Simulation summary

Within PET-MAD-S 1.6 (machine-learned potential), SrThF6 in R-3 is found to have a volume of 24.8 Å³ per atom. monoclinic Ge4Si3C in Pm, no. 6 was studied in HSE12, where its volume equals 18.5 Å³ per atom. Within DFT-r2SCAN, tetragonal intermetallic In2Sc5TiAg4 in I4/mmm, no. 139 is found to have a volume of 20.4 Å³ per atom. orthorhombic vanadium nitride (V2N) in Pnnm, no. 58 was studied in HSEsol, where its volume equals 9.9 Å³ per atom. tetragonal intermetallic MgCu2Ga in P4/mmm, no. 123 was studied in vdW-DF-cx, where its volume equals 14.3 Å³ per atom. tetragonal MgSr2BN3 in P4/mmm, no. 123 was studied in DFT-r2SCAN, where its volume equals 15.9 Å³ per atom. V2MoN3 in R32 was studied in DFT-PBEsol, where its volume equals 8.9 Å³ per atom. orthorhombic AlOCl in Pmmn, no. 59 was studied in rVV10, where its volume equals 15.1 Å³ per atom. As measured, it has a volume of 16.71 Å³/atom (diffraction). orthorhombic tantalum zirconium molybdenum carbide (Ta2ZrMoC4) in Pmmm, no. 47 was studied in DFT-PBEsol, where its volume equals 11.1 Å³ per atom. Within DFT-PBEsol, monoclinic magnesium tantalum niobium nitride (Mg4TaNbN6) in C2, no. 5 is found to have a volume of 12.2 Å³ per atom. tetragonal intermetallic Ba2SrZn in P4mm, no. 99 was studied in PET-OMAD-S (machine-learned potential), where its volume equals 42.5 Å³ per atom. tetragonal magnesium zinc sulfide (MgZnS2) in I-42d, no. 122 (external pressure of 3 GPa) was studied in DFT-PBEsol, where its volume equals 20.0 Å³ per atom. Within PET-OMat-S (machine-learned potential), triclinic calcium magnesium aluminum selenide (CaMg2Al2Se6) in P1, no. 1 is found to have a volume of 28.8 Å³ per atom. tetragonal indium palladium arsenide (InPd5As) in P4/mmm, no. 123 was studied in r2SCAN-L, where its volume equals 16.6 Å³ per atom. Within DFT (LDA), trigonal intermetallic CaScCu2Pb2 in P-3m1, no. 164 is found to have a volume of 20.6 Å³ per atom. Within DFT-HSE06, cubic perovskite FeSrO3 in Pm-3m, no. 221 is found to have a volume of 11.3 Å³ per atom.